First-principles data

Within r2SCAN+D4, In5AlP4As2 in #156 is found to have a mean atomic volume of 25.5 Å³ per atom.
HfV3Ga2C2 in P3m1 was studied in mBEEF, where its mean atomic volume equals 12.7 Å³ per atom.
Within PET-OMat-S (machine-learned potential), carbon dioxide in #5 is found to have a mean atomic volume of 9.5 Å³ per atom. As measured, CO2 (Pa-3) has a volume of 14.82 Å³/atom (150 K, diffraction).
Sr4Zr3PbO12 in #2 was studied in PBEsol, where its mean atomic volume equals 13.9 Å³ per atom.
Within HSE12s, WNb5 in C2/m is found to have a mean atomic volume of 17.4 Å³ per atom.
Ta4SiC in #10 was studied in MS-PBEl, where its mean atomic volume equals 15.8 Å³ per atom.
SnPtS4 in #74 was studied in LDA, where its mean atomic volume equals 21.1 Å³ per atom.
InAsS3 in C2/m was studied in HSE06+D3(BJ), where its mean atomic volume equals 21.4 Å³ per atom.
chalcopyrite AgGaS2 in I-42d (+1.5% uniaxial strain along [001]) was studied in r²SCAN, where its mean atomic volume equals 21.6 Å³ per atom. Measurements on unstrained AgGaS2 (I-42d) find a volume of 21.15 Å³/atom (diffraction).
Within HSE06, Sc2AuIn in #123 (under 1 GPa) is found to have a mean atomic volume of 20.8 Å³ per atom.
Within PET-MAD-S 1.6 (machine-learned potential), CaAuLi in #8 is found to have a mean atomic volume of 22.0 Å³ per atom.
Within r²SCAN, NiAs-type chromium monotelluride is found to have a mean atomic volume of 23.7 Å³ per atom. Experimentally, it has a volume of 21.31 Å³/atom (diffraction).
Within LDA, Sn2PbSi5 in Cmm2 is found to have a mean atomic volume of 24.3 Å³ per atom.
Within r²SCAN, NbCoGe in #129 is found to have a mean atomic volume of 14.1 Å³ per atom.
FeSi-type RuSi in P213 was studied in SOGGA11, where its mean atomic volume equals 13.5 Å³ per atom.
W2C in P-31m was studied in PBEsol, where its mean atomic volume equals 12.3 Å³ per atom.
Within r²SCAN, InSb in P21/m (remark: doubtful) is found to have a mean atomic volume of 28.0 Å³ per atom. In experiments on InSb (F-43m), the volume is 34.12 Å³/atom (diffraction).
Within PET-OMAD-S (machine-learned potential), CaAl2Bi2 in R-3m is found to have a mean atomic volume of 29.8 Å³ per atom.
CuGaSn2O6 in #146 was studied in HSEsol+SOC, where its mean atomic volume equals 11.0 Å³ per atom.
Within HSE06, Cu2NiSiO4 in #10 (ε_[001] = -1.6%, uniaxial) is found to have a mean atomic volume of 10.0 Å³ per atom.
Mg2LaSi2 in #123 was studied in PBEsol, where its mean atomic volume equals 21.1 Å³ per atom.
Within PBEsol, NiCu3In2 in #164 is found to have a mean atomic volume of 14.1 Å³ per atom.
Sc4SiSe3 in I4/mmm was studied in HSE06, where its mean atomic volume equals 20.2 Å³ per atom.
Within r2SCAN+rVV10, InGeO3 in #162 is found to have a mean atomic volume of 14.6 Å³ per atom.